SnSe (Pmn21) / r2SCAN meta-GGA / magnetization M 0.00 Bohr magnetons per atom
half-Heusler YPdSb (F-43m) / HSE06 with spin-orbit coupling / HSE06 single-axis weight of the spin polarisation at the bottom of the conduction band 50 % / CB-edge spin splitting Δc from HSE06 4 meV / HSE06 band gap including spin-orbit coupling 0.34 eV / VBM spin splitting (HSE06) 1 meV / split-off energy Δ0 at the valence-band maximum in HSE06 0.360 eV / HSE06 k-linear spin-splitting coefficient at the CBM 0.21 eV Å
barium disilicide (BaSi2) (P6/mmm, #191), compare: structure / RPBE / GGA-RPBE atomic volume 26.15 Å³/atom / E_form (GGA-RPBE) -0.300 eV per atom; vs expt.: volume = 26.87 Å³/atom (diffraction); BaSi2 (Pnma): formation enthalpy = -36.6 kcal/mol (298 K)
CaBi2Te4 (R-3m, #166) / optB86b-vdW / magnetization M 0.00 Bohr magnetons per atom
calcium nitride fluoride (Ca2NF) (I41/amd, #141) / r2SCAN+rVV10 / computed energy band gap 2.20 eV
PdGe (Pnma) / a learned potential, Reuss's bound at 300 K, on a structure that the potential relaxed and DFT didn't / MLFF Reuss bound on the bulk modulus at T = 300 K 140.3 GPa
phosphorus trioxide (P4O6) (P21/m, #11), gap: G0W0 / the Bethe-Salpeter equation (on r2SCAN's bands) / lowest singlet exciton binding energy from the Bethe–Salpeter equation 1.266 eV / energy of the first non-dark singlet exciton relative to the lowest singlet 0.000 meV / energy of the lowest singlet exciton relative to the lowest triplet 881.5 meV
Ba5Mg30P7 (P4/mmm, #123) / DFT (PBEsol) / calculated density 2.70 g/cm³ / DOS at the Fermi level 0.32 per eV per atom
Al2CTe (I-42d) / HSE06 hybrid DFT / mean atomic volume 18.5 Å³/atom
CsSiI3 (R3m, #160) / r2SCAN+rVV10 with independent particles and HSE06's gap, where absorption reaches 1 per μm / photon energy at α = 1 × 10⁴ cm⁻¹ 0.79 eV
WO3 (Fd-3m) / r2SCAN+rVV10 / magnetization M 0.00 Bohr magnetons per atom
CdICl (Pna21, #33) / r2SCAN meta-GGA / heat of formation -0.99 eV per atom
molybdenum trioxide (MoO3) (Cm, #8) / r2SCAN+D4 / electron DOS mass 2.58 m0 / closest approach in energy of the next band to the lowest conduction band in the vicinity of the CBM 1.71 eV / electron effective mass in the lightest direction 0.54 m0 / energy of the next band above the CBM at the same k-point, relative to the CBM 1.88 eV / valence-band DOS effective mass 5.00 m0 / minimum splitting between the top two valence bands near the VBM 0.76 eV
K2LaF5 (P4/mmm, #123) / r2SCAN+rVV10 / heat of formation -3.67 eV per atom
LiTcGa2 (I4/mmm, #139) / r2SCAN meta-GGA / mean atomic volume 13.5 Å³/atom
samarium tantalate (SmTaO4) (P21/c, #14) / the Hubbard-I limit (on PBEsol, with multiplets scaled to measurement) / f-ion oxidation state (Hubbard-I) 3 / Hubbard-I excitation energy for fⁿ → fⁿ⁺¹ + valence-band hole 4.5 eV